Ti2AgAl (I4/mmm) was studied in PET-OMat-S (machine-learned potential), where its bulk modulus B equals 107 GPa.
coloradoite (HgTe) was studied in PBEsol, where its volume per atom equals 35 Å³/atom. Experimentally, it has a volume of 33.85 Å³/atom (diffraction).
Within PBEsol, ordered NiGe0.5Si0.5 (No. 25) is found to have a unit cell dimension a of 3.075 Å, a b-axis length of 3.305 Å, a c-axis length of 4.742 Å, a ρ of 7.516 g/cm³ and an avg. NN distance r_NN of 2.337 Å.
SiC (No. 156) (-1.5% biaxial strain in the (0001) plane) was studied in r²SCAN+D4, where its volume per atom equals 10 Å³/atom. Measurements on unstrained SiC (R3m) find a volume of 10.33 Å³/atom (diffraction).
zinc-blende BP (No. 216) was studied in PBEsol, where its volume per atom equals 12 Å³/atom. Experimentally, it has a volume of 11.77 Å³/atom (diffraction).
Within rev-vdW-DF2, TiGeSb (P4/nmm) is found to have an average DOS within approximately ±0.2 eV of the Fermi level of 0.465 states/eV per atom.
Within r2SCAN, NaSbF6 (Fm-3m) is found to have a unit cell dimension a of 8.274 Å, a ρ of 3.034 g/cm³, an avg. NN distance r_NN of 1.936 Å, a minimum first-shell coordination distance d_min of Sb of 1.892 Å and a maximum first-shell bond length around antimony of 1.892 Å. Measurements on it find a = 8.203 Å.
Within r2SCAN, Li2CuSn (F-43m) is found to have a computed bandgap of 0.0 eV.
Within PBEsol, CaC2-type LuC2 is found to have a ρ of 8.949 g/cm³, an avg. NN distance r_NN of 1.652 Å, a unit cell dimension a of 3.510 Å, a c-axis length of 5.993 Å and an average nearest-neighbor distance at the 10-coordinate Lu site of 2.522 Å. In experiments on it, the density is 8.728 g/cm³ (X-ray) and a = 3.563, c = 5.964 Å (diffraction).
Within HSE06@PBE, rock-salt NaF (Fm-3m) (+2% uniaxial strain along [111]) is found to have a computed min. direct gap of 8.362 eV. Experiment gives unstrained NaF (Fm-3m) a band gap of 11.5 eV (approximate value).
ε-FeSi (No. 198) was studied in PET-OMAD-S (machine-learned potential), where its lattice thermal conductivity (κ_xx + κ_yy + κ_zz)/3 at 300 K equals 15.44 W/(m K) and its directionally averaged lattice thermal conductivity at 300 K without isotope scattering equals 15.64 W/(m K). Experimentally, FeSi (P213) has a thermal conductivity of 10 W/(m K) (298 K).
Within PBE, Al4NiCo3 (No. 229) (remark: doubtful: it includes the strain energy of another functional's geometry) is found to have a formation energy referenced to the Pm-3m phases of NiAl and CoAl of 15.07 meV atom⁻¹.
Ti3CN2 (No. 164) was studied in PBEsol, where its volume per atom equals 9 Å³/atom.
tetragonal BaO2 (No. 139) (+2.4% biaxial strain in the (001) plane) was studied in vdW-DF2, where its volume per atom equals 19 Å³/atom. In experiments on unstrained BaO2 (I4/mmm), the volume is 16.52 Å³/atom (diffraction).
TaW2 (P-3m1) was studied in PBEsol, where its average DOS within approximately ±0.2 eV of the Fermi level equals 0.425 states/eV per atom, its mean Fermi velocity ⟨v_F⟩ equals 7.730 10⁵ m/s, its free-carrier plasma energy averaged over all directions equals 7.396 eV, its Drude ħω_p (ab-plane component) equals 7.387 eV, its c-axis Drude plasma frequency equals 7.414 eV and its product of resistivity and electron mean free path, averaged over directions equals 8.597 10⁻¹⁶ Ω m².
WHfC (No. 156) was studied in SevenNet-0 (machine-learned potential), where its enthalpy of formation equals -0.4 eV/atom.
Within PBEsol, GaBP2 (No. 160) is found to have a unit cell dimension a of 3.508 Å, a c-axis length of 17.58 Å, a ρ of 3.788 g/cm³, an avg. NN distance r_NN of 2.067 Å, a minimum first-shell coordination distance d_min of B of 1.955 Å and a maximum first-shell bond length around boron of 2.112 Å.
Within PBEsol, AlB2-type ScB2 (P6/mmm) is found to have a C33 of 379.6 GPa, a C44 of 195.3 GPa, a Poisson's ratio from the Hill-averaged bulk and shear moduli of 0.123, a polycrystalline longitudinal sound velocity of 11.21 km s⁻¹, an isotropic aggregate V_S of 7.351 km s⁻¹ and a θ_D from elastic constants of 1118 K. In experiments on it, the Debye temperature is 550 K (calorimetric, low temperature, acoustic modes only convention, low-temperature heat capacity).
Within r2SCAN, SnKP (No. 186) is found to have a computed bandgap of 1.2 eV.
galena (PbS) (Fm-3m) (+3.6% biaxial strain in the (001) plane) was studied in LDA, where its E(ε) − E(0) equals 29.62 meV atom⁻¹ and its average in-plane normal stress (+ tensile, − compressive) equals 4.973 GPa.
Within PBEsol, cubic ZnTe is found to have a unit cell dimension a of 6.068 Å, a ρ of 5.737 g/cm³, an avg. NN distance r_NN of 2.628 Å and an avg. distance from Te to its 4 NNs of 2.628 Å. In the lab, it shows a = 6.088 Å and a density of 5.51 g/cm³ (cubic, 298 K).
Within r2SCAN, TaVN2 (P-6m2) is found to have a C13 of 176.1 GPa, a C33 of 705.2 GPa, a C44 of 194.6 GPa, a free-carrier plasma energy averaged over all directions of 2.733 eV, a Drude ħω_p (ab-plane component) of 2.589 eV and a c-axis Drude plasma frequency of 3.000 eV.
pyrite-type RuS2 was studied in revTPSS (remark: doubtful: it includes the strain energy of another functional's geometry), where its enthalpy of formation equals -0.5 eV/atom. When it is measured, the formation enthalpy is -48.1 kcal/mol, or -0.695 eV/atom (298 K).
Within PBEsol, zinc-blende InP (F-43m) (+1% uniaxial strain along [111]) is found to have a volume per atom of 25 Å³/atom. Experimentally, unstrained InP (F-43m) has a volume of 25.27 Å³/atom (diffraction).